Computed values

Compound, Symmetry, System, expt., Functional, Volume [Å³/atom]
ZnSnPbCl₆, "P312, #149", -, -, PET-OMat-S (machine-learned potential), 28
MnCo4Ni3, P-4m2, -3% biaxial strain in the (100) plane, -, PBEsol, 10
Ge3Si3N8, C2, +1.5% biaxial strain in the (001) plane, -, PBEsol, 11
Mg₂CdBiCl₃, "P4/mmm, #123", -, -, PET-OMAD-S (machine-learned potential), 25
ordered Mg₀.₅Zn₀.₅S₀.₇₅Se₀.₂₅, "P1, #1", P1 order with 67% unlike pairs, -, PBEsol, 22
ordered LiTa₀.₅Nb₀.₅O₃, "C2, #5", +0.5% biaxial strain in the (100) plane, -, PBEsol, 12
K₂CuGaBr₆, "Fm-3m, #225", at 3 GPa, -, PBEsol, 25
GeSi₂O₆, "C2, #5", -, -, PET-OMat-S (machine-learned potential), 14
hcp Mg, P63/mmc, -, volume = 23.79 Å³/atom (diffraction), PET-MAD-S 1.6 (machine-learned potential), 23
Nb₈CN₇, "C2/m, #12", -0.5% uniaxial strain along [100], -, PET-OMAD-S (machine-learned potential), 10
TiNi₂Zn, "Fm-3m, #225", -, -, PET-OMat-S (machine-learned potential), 13
ordered Cs₀.₂₅K₀.₇₅Cl, "Pm-3m, #221", -, -, PBE, 36
CsCl-type nickel monoaluminide, -, at 4 GPa, NiAl (Pm-3m) at ambient pressure: volume = 11.96 Å³/atom (diffraction), PBE+D2, 11
InGa₃N₃As, "P3m1, #156", +2.4% uniaxial strain along [0001], -, LDA, 15
chalcopyrite CuGaSe2, I-42d, at 1 GPa, "CuGaSe2 (I-42d) at ambient pressure: volume = 21.76 Å³/atom (293 K, diffraction)", PBE, 22
ordered AlAs₀.₅Sb₀.₅, "P3m1, #156", -2% biaxial strain in the (0001) plane, -, PET-OMAD-S (machine-learned potential), 25